Computed values

Compound, Symmetry, Case, Method, Remark, Result, experimental value
γ-MnS, P63mc, -, PBEsol+SOC, not the ground state, N(E) within ~0.2 eV of E_F 0.478 states/eV per atom; maximum local spin moment 4.279 μB; maximum on-site orbital magnetic moment (absolute value) 0.004 μB, "ordered moment 5 μB (wurtzite, for Mn)"
Fe3Sn, P63/mmc, (10-10) in-plane biaxial strain of +1%, LDA, -, N(E) within ~0.2 eV of E_F 0.798 states/eV per atom; spin polarisation of the electronic states near the Fermi level -28.57 %; maximum local spin moment 2.129 μB, "unstrained Fe3Sn (P63/mmc): ordered moment 2.2 μB (for Fe, saturation magnetisation)"
La4AsPTe2, Pmm2, (001) in-plane biaxial strain of -3%, PBEsol, -, N(E) within ~0.2 eV of E_F 0.329 states/eV per atom; strain energy E_s 21.92 meV atom⁻¹; mean in-plane normal stress in the tension-positive convention -4.096 GPa, -
TiIrGe, P-62m, -, r2SCAN, -, N(E) within ~0.2 eV of E_F 0.646 states/eV per atom; shear modulus (VRH average) 91.52 GPa; polycrystalline Young's modulus (Hill) 240.2 GPa; relative energy E_rel (reference: Pnma structure) 10.94 meV atom⁻¹; ν_VRH 0.312; v_L (polycrystal) 5.432 km/s, -
Sc3C2, R-3m, at p = 15 GPa, LDA, -, N(E) within ~0.2 eV of E_F 0.532 states/eV per atom, -
MnPtCoAl, F-43m, -, HSE06, -, N(E) within ~0.2 eV of E_F 0.275 states/eV per atom; spin polarisation of the electronic states near the Fermi level -0.29 %; shear modulus (VRH average) 79.99 GPa; polycrystalline Young's modulus (Hill) 204.2 GPa; elastic constant C11 215.6 GPa; elastic constant C12 120.3 GPa, -
V7Ru, I4/mmm, -, PBEsol, -, N(E) within ~0.2 eV of E_F 1.077 states/eV per atom; shear modulus (VRH average) 60.86 GPa; polycrystalline Young's modulus (Hill) 167.2 GPa; elastic constant C11 294.5 GPa; elastic constant C12 204.6 GPa; elastic constant C13 159.6 GPa, -
Mg2CoSn, P63/mmc, (0001) in-plane biaxial strain of -0.5%, LDA, -, N(E) within ~0.2 eV of E_F 0.540 states/eV per atom, -
VW7, P4/mmm, -, HSE06, -, N(E) within ~0.2 eV of E_F 0.301 states/eV per atom; shear modulus (VRH average) 151.9 GPa; polycrystalline Young's modulus (Hill) 392.7 GPa; elastic constant C11 517.5 GPa; elastic constant C12 239.2 GPa; elastic constant C13 189.9 GPa, -
CoPtGa8, Cmmm, -, PBEsol, -, N(E) within ~0.2 eV of E_F 0.494 states/eV per atom, -
Ga2AlP2As, I4/mmm, -, PBEsol, -, N(E) within ~0.2 eV of E_F 0.489 states/eV per atom, -
UFeS3, Cmcm, uniaxial strain ε = +2.4% along [001], PBEsol+SOC, -, N(E) within ~0.2 eV of E_F 1.401 states/eV per atom; maximum local spin moment 1.525 μB; maximum on-site orbital magnetic moment (absolute value) 1.845 μB, -
Rh3Pt4, Immm, uniaxial strain ε = -1.2% along [001], PBEsol, -, N(E) within ~0.2 eV of E_F 1.734 states/eV per atom; strain energy E_s 2.165 meV atom⁻¹; stress along the uniaxial loading direction (positive for tension) -4.243 GPa, -
Ti3MoIr4, R-3m, on the lattice of Ti3MoCo4, r2SCAN, -, N(E) within ~0.2 eV of E_F 0.654 states/eV per atom, -
MoCr2Ge, Ama2, -, LDA, -, N(E) within ~0.2 eV of E_F 0.716 states/eV per atom, -
Pd7Ge, Fm-3m, -, optB88-vdW, -, N(E) within ~0.2 eV of E_F 1.304 states/eV per atom, -